compound; symmetry; case; theory; result; measured
Eu9MgB20O41S2; P63/m; -; r2SCAN+D4; formation energy per atom -2.9 eV per atom; -
chalcopyrite copper indium sulfide; #122; -; BLYP; volume 23 Å³/atom; volume 21.20 Å³/atom (diffraction)
anosovite-type tantalum(V) nitride; -; r²SCAN-relaxed geometry; GLLB-SC; calculated direct gap E_g^dir 2.83 eV; -
rutile zinc difluoride; -; -; LAK; "lattice constant a 4.726 Å; lattice constant c 3.152 Å"; a = 4.72, c = 3.14 Å (rutile)